Calculated properties

IrMn (P4/mmm), +2.4% biaxial strain in the (001) plane
functional: PBE
magnetization M: 0.00 Bohr magnetons per atom

Zn3As2 (Pn-3m), on the lattice of Zn3P2
functional: LDA
density of states within about 0.2 eV of the Fermi energy: 0.162 states/eV per atom

trigonal Mg3H4O5 (P-3m1), -1% uniaxial strain along [1-100]
functional: r2SCAN+rVV10
electron band mass: 0.45 m_e

marcasite-type nickel diarsenide, +2.4% biaxial strain in the (001) plane, other dimensions held
functional: PBE
density of states within about 0.2 eV of the Fermi energy: 0.441 states/eV per atom
strain energy: 15.22 meV per atom
direction-averaged in-plane stress σip (positive for tension): 5.731 GPa

tetragonal In3Ru (P42/mnm), +3% uniaxial strain along [110], other dimensions held
functional: PBE
strain energy: 9.322 meV per atom
applied uniaxial stress (σ > 0 for tension): 4.224 GPa

B2 GaCo
functional: PET-OMat-S (machine-learned potential)
volume: 12.0 Å3/atom
experimental value: volume = 11.92 Å³/atom (diffraction)

monoclinic Hf2N2O (C2/c), -2% biaxial strain in the (001) plane
functional: r2SCAN
electron band mass: 0.75 m_e

tetragonal Pd2GeSi (P4/mmm), at 8 GPa
functional: revTPSS
remark: doubtful
mean magnitude of the group velocity on the Fermi surface: 7.816 10⁵ m/s

tetragonal MgCuNaTe2 (P-4m2)
functional: PET-OMat-S (machine-learned potential)
volume: 28.3 Å3/atom

orthorhombic PbTiBa2O6 (Amm2), -1.5% biaxial strain in the (001) plane
functional: LDA+U
electron band mass: 0.50 m_e

MgCdZnO3 (P3m1), +0.5% biaxial strain in the (0001) plane
functional: PBEsol
strain energy: 0.290 meV per atom
direction-averaged in-plane stress σip (positive for tension): 0.708 GPa

monoclinic Zr4Sb5P3 (Pm)
functional: PET-OMat-S (machine-learned potential)
bulk modulus: 76 GPa